Computed values

Formula & Space group & Case & Theory & Remark & Result & measured \\
\hline
IrPt3Ni4Si8 (iridium platinum nickel silicide) & Pm, no. 6 & uniaxial strain ε = +0.8% along [100] & DFT (PBEsol) & - & cell volume per atom 13.4 A^3/atom & - \\
CoNiGeSi & P21/m & - & DFT (PBE) & - & D(E) averaged from about 0.2 eV below to about 0.2 eV above EF 0.360 states/eV per atom & - \\
tetragonal SrBi2Ta2O9 & - & - & DFT (r2SCAN) & doubtful: the result may have an error that comes from the set-up or the analysis & electron effective mass m* 0.47 m₀ & - \\
cubic BaSnO3 & - & uniaxial strain ε = -0.5% along [111] & vdW-DF2 & - & cell volume per atom 15.8 A^3/atom & unstrained BaSnO3 (Pm-3m): volume 13.87 Å³/atom (diffraction) \\
W3Mo5N8 (tungsten molybdenum nitride) & P-6m2, no. 187 & uniaxial strain ε = -0.75% along [0001] & DFT (r2SCAN) & - & cell volume per atom 10.0 A^3/atom & - \\
Sr2TiFeO6 (strontium titanium iron oxide) & P4/mmm, no. 123 & - & PET-OMat-S (machine-learned potential) & - & min. optical phonon freq. at Γ (imag. as negative) 69.05 cm-1 & - \\
In4S3Te3 & - & sheet & DFT (PBEsol) & - & computed bandgap energy 0.00 eV & - \\
BaGaAlTe4 (barium gallium aluminum telluride) & I222, no. 23 & - & MACE-MPA-0 (machine-learned potential) & - & compression modulus 20 GPa & - \\
Sr2ZrMnO6 (strontium zirconium manganese oxide) & P4/mmm, no. 123 & - & DFT (PBE) & not the ground state & maximum atom-resolved spin moment 2.745 Bohr magnetons & - \\
Al2BN3 & P6_3mc, no. 186 & - & DFT (PBE) & - & computed bandgap energy 4.42 eV & - \\
LiBiS2 (lithium bismuth sulfide) & P4/mmm, no. 123 & biaxial ε∥ = +2.25%, (001) plane & CHGNet 0.3.0 (machine-learned potential) & - & cell volume per atom 23.0 A^3/atom & - \\
Ag2PbAsI & P3m1, no. 156 & biaxial ε∥ = -1.5%, (0001) plane & MACE-MPA-0 (machine-learned potential) & - & min. optical phonon freq. at Γ (imag. as negative) 29.40 cm-1 & - \\
Zr3Al3C5 (zirconium aluminum carbide) & P6_3/mmc, no. 194 & biaxial ε∥ = -3%, (10-10) plane & DFT (PBEsol) & - & cell volume per atom 11.5 A^3/atom & - \\
Pt3Ag intermetallic & Cmmm, no. 65 & - & PET-OMat-S (machine-learned potential) & - & cell volume per atom 15.9 A^3/atom & Pt3Ag (Pm-3m): volume 14.83 Å³/atom (diffraction) \\
Zr4C3N & R-3m, no. 166 & biaxial ε∥ = -1.6%, (10-10) plane & AM05 & - & D(E) averaged from about 0.2 eV below to about 0.2 eV above EF 0.160 states/eV per atom & - \\
Ga5P2As2Sb & R3m, no. 160 & - & GFN1-xTB (tight binding) & - & cell volume per atom 24.3 A^3/atom & - \\